Formula  Symmetry  Case  Theory  Remark  Result  lab value
K2GeClBr3  Immm  on the lattice of Rb2GeClBr3  DFT-PBEsol  without LO-TO splitting  highest-frequency Γ mode without LO–TO splitting 122 cm^-1  -
AgPdIn2Bi2  F222  -  PET-MAD-S 1.6 (machine-learned potential)  without LO-TO splitting  highest-frequency Γ mode without LO–TO splitting 141 cm^-1  -
strontium pyrophosphate (Sr$_{2}$P$_{2}$O$_{7}$)  C2/m, monoclinic  -  optB88-vdW  -  volume 14.8 Å³/atom  Sr2P2O7 (Pna21): volume 14.42 Å³/atom (diffraction)
Sr$_{2}$SeF$_{2}$  I4/mmm, tetragonal  -  DFT-HSE06  -  calculated minimum direct energy gap 4.202 eV  -
ZnNi$_{2}$Sb  Fm$\bar{3}$m, cubic  cell parameters taken from MgNi$_{2}$Sb  DFT-r2SCAN  -  frequency of the lowest Γ-point optical mode (negative values denote imaginary frequencies) 92.23 cm^-1  -
Hg2SnSiAs4  I-4  -  DFT-PBEsol  -  volume 25.9 Å³/atom  -
wurtzite magnesium telluride  -  [11$\bar{2}$0], [0001] shear strain component = +1.5%  DFT-HSE06  -  calculated band-gap energy 3.27 eV  unstrained MgTe (β, wurtzite, P63mc): band gap 3.49 eV (direct)
Sr$_{3}$SnS$_{4}$  Pmm2, orthorhombic  at 6 gigapascals  DFT-HSE06  -  calculated minimum direct energy gap 0.822 eV  -
Ni2GeO4  Fd-3m  -  DFT-r2SCAN  -  frequency of the lowest Γ-point optical mode (negative values denote imaginary frequencies) 167.7 cm^-1  -
MgNi$_{3}$B  Pm$\bar{3}$m, cubic  -  DFT-PBEsol  -  density of states N(E) averaged over approximately E$_{F}$ ± 0.2 eV 0.749 states/eV per atom; Drude plasma energy ħω_p averaged over directions 3.954 eV; bulk resistivity × MFP, directional mean 9.223 10⁻¹⁶ Ω m²  -
Al$_{5}$N$_{3}$P$_{2}$  R3m, rhombohedral  -  DFT-HSE06  -  formation enthalpy -0.83 eV/atom  -
ZrVC$_{2}$  P6$_{3}$/mmc, hexagonal  -  BLYP  -  volume 11.3 Å³/atom  -
CIN  R3m, rhombohedral  at 2 gigapascals  HSE06+D3  -  relative change in volume ΔV/V$_{0}$ -19.06 %  -
SrCu2O4  I41/a  -  PET-OMat-S (machine-learned potential)  -  G$_{H}$ 46.32 GPa; E$_{Hill}$ 121.9 GPa; elastic modulus C$_{11}$ 153.8 GPa; elastic modulus C$_{12}$ 60.29 GPa; elastic modulus C$_{13}$ 82.92 GPa; elastic modulus C$_{33}$ 281.9 GPa  -
Sr$_{4}$GeTeI$_{2}$  P2/m, monoclinic  under uniaxial strain of +1.5% in the [100] direction  rev-vdW-DF2  -  strain-induced change in total energy 1.020 meV per atom; uniaxial stress (tension positive) 0.566 GPa  -
ZrSSe  P-3m1  -  HSE06+D3(BJ)  without LO-TO splitting  highest-frequency Γ mode without LO–TO splitting 350 cm^-1  -